Calculated properties

When CH3Br (Cmc21) is calculated with rVV10 (remark: doubtful), the hole effective mass (harmonic mean over directions) is 2.350 m0.
We ran DFT (PBEsol) on Sc₂TaVO₈ (Amm2) (remark: doubtful) and found that its hole effective mass (harmonic mean over directions) is 2.117 m0.
When Mg₃Hg₂S₃Te₂ (I-4m2) is calculated with PET-MAD-S 1.6 (machine-learned potential), the bulk modulus is 48 GPa.
We ran rev-vdW-DF2 on HfMoPtS₆ (P3m1) and found that its enthalpy of formation is -0.93 eV/atom.
We ran DFT (PBEsol) on AuRhO₂ (R-3m) and found that its hole effective mass (harmonic mean over directions) is 2.239 m0, its Voigt–Reuss–Hill shear modulus is 49.84 GPa, its polycrystalline Young's modulus (Hill) is 137.7 GPa, its C11 is 253.8 GPa, its C12 is 126.0 GPa and its C13 is 166.4 GPa.
When Sr₂Ti₂SnO₈ (C2/m) is calculated with DFT (PBEsol), the frequency of the lowest Γ-point optical mode (negative values denote imaginary frequencies) is 38.68 cm⁻¹, the ε∞ (isotropic average) is 4.328 and the directionally averaged long-wavelength refractive index is 2.080.
When SnGe₃Te₄ (Pmmm) (at 0.5 GPa) is calculated with DFT (r2SCAN), the mean atomic volume is 27.8 Å3/atom.
We ran DFT (r2SCAN) on Ru₄Co₂PtNi (Amm2) and found that its enthalpy of formation is 0.13 eV/atom.
We ran PET-MAD-S 1.6 (machine-learned potential) on In₇Zn₅ (Pmm2) (remark: without LO-TO splitting) and found that its maximum zone-center phonon frequency (no LO-TO splitting) is 166 cm⁻¹.
As measured, unstrained C12H8O4S4 (C2221) has a volume of 11.22 Å³/atom (293 K, diffraction). When C₁₂H₈O₄S₄ (C222₁) (+2.4% biaxial strain in the (001) plane) is calculated with SevenNet-l3i5+D3(BJ) (machine-learned potential), the mean atomic volume is 10.9 Å3/atom.
We ran SevenNet-l3i5 (machine-learned potential) on Ce₂CuO₄ (I4/mmm) and found that its frequency of the lowest Γ-point optical mode (negative values denote imaginary frequencies) is 94.53 cm⁻¹.
When SbAlCl₆ (C2/m) is calculated with vdW-DF-C09 (remark: doubtful), the hole effective mass (harmonic mean over directions) is 1.702 m0.
When In₄Al₂Sb₃As₃ (P-4m2) (+1.2% biaxial strain in the (001) plane) is calculated with TASK, the threshold energy for strong absorption (10 per micrometer) is 2.169 eV, the reflectance R at λ = 589 nm is 31.38 %, the n at 589 nm is 3.495, the n at 193 nm is 1.370 and the k (193 nm) is 2.451.
We ran DFT-LDA on CBrN (Pmmn) (remark: doubtful) and found that its hole effective mass (harmonic mean over directions) is 1.942 m0.
We ran DFT-LDA on Pt₅PbGe (P4/mmm) (remark: without LO-TO splitting) and found that its maximum zone-center phonon frequency (no LO-TO splitting) is 256 cm⁻¹.
We ran PET-OMat-S (machine-learned potential) on K₂Al₃ (I4/mmm) and found that its Voigt–Reuss–Hill shear modulus is 15.12 GPa, its polycrystalline Young's modulus (Hill) is 37.34 GPa, its C11 is 70.31 GPa, its C12 is 6.89 GPa, its C13 is 9.67 GPa and its C33 is 31.10 GPa.
When W₂Mo₂CrN₅ (P3m1) is calculated with DFT (PBEsol), the mean atomic volume is 9.6 Å3/atom.
We ran PET-MAD-S 1.6 (machine-learned potential) on Ti₄Te₅S (C2/m) and found that its Voigt–Reuss–Hill shear modulus is 33.05 GPa, its polycrystalline Young's modulus (Hill) is 80.93 GPa, its ν (Hill average) is 0.225, its speed of sound (longitudinal, polycrystalline) is 3.929 km s⁻¹, its transverse elastic wave velocity in the polycrystal is 2.342 km s⁻¹ and its θD from the mean sound velocity is 268.5 K.
When PdSi₂ (C2/m) is calculated with DFT (r2SCAN), the length of lattice vector a is 8.059 Å, the cell parameter along the b axis is 3.775 Å, the c-axis length is 7.246 Å, the theoretical density is 5.768 g/cm³, the average nearest-neighbor distance ⟨dNN⟩ is 2.431 Å and the β angle of the conventional unit cell is 121.9 °.
We ran GAM on TiV₃C₃ (R3m) (-3% biaxial strain in the (0001) plane) and found that its mean atomic volume is 9.7 Å3/atom.
When Cd₅S₃Te₂ (Imm2) (+0.75% biaxial strain in the (010) plane) is calculated with PET-OMat-S (machine-learned potential), the strain energy Es is 0.820 meV/atom and the mean in-plane stress σ∥ (positive = tensile) is 0.575 GPa.
When KMgBiI₆ (P312) (at 3 GPa) is calculated with DFT (PBEsol), the mean atomic volume is 36.6 Å3/atom.
When TiPt₈ (I4/mmm) is calculated with MS1, the average DOS within approximately ±0.2 eV of the Fermi level is 0.905 states/eV per atom.
We ran PBEsol+DMFT on YNiSi (I41md) and found that its largest paramagnetic-state d-shell local moment at long times is 0.046 μ_B, its instantaneous d-shell moment (maximum over sites) is 0.994 μ_B and its mass enhancement m*/m is 1.101.
We ran DFT (r2SCAN) on eta2-AlCu (C2/m) and found that its average DOS within approximately ±0.2 eV of the Fermi level is 0.196 states/eV per atom.
We ran DFT (PBEsol) on Au₃InSn₂ (P6/mmm) and found that its bulk modulus is 75 GPa.
When Al4BN4P (R3m) (at 1 GPa) is calculated with DFT (r2SCAN), the theoretical density is 3.143 g/cm³, the average nearest-neighbor distance ⟨dNN⟩ is 1.835 Å and the average distance from the P site to its first coordination shell is 2.231 Å.
When Cs₂CaZn₂S₄ (C2/m) is calculated with hybrid DFT (HSE06), the calculated E_gap is 3.59 eV.
We ran DFT-LDA on Ag₃AuSe₂ (R32) and found that its average DOS within approximately ±0.2 eV of the Fermi level is 0.066 states/eV per atom.
We ran r2SCAN+D3(BJ) on C₃₄H₂₄S₂ (C2/c) and found that its bulk modulus is 13 GPa.
We ran BEEF-vdW on La3Ni2O6 (I4/mmm) (at 2 GPa) and found that its average DOS within approximately ±0.4 eV of the Fermi level is 0.451 states/eV per atom.
We ran DFT (PBEsol) on Ba₃Y₄O₉ (R3) (+2.4% biaxial strain in the (0001) plane, other dimensions held) and found that its strain energy Es is 14.94 meV/atom and its mean in-plane stress σ∥ (positive = tensile) is 5.954 GPa.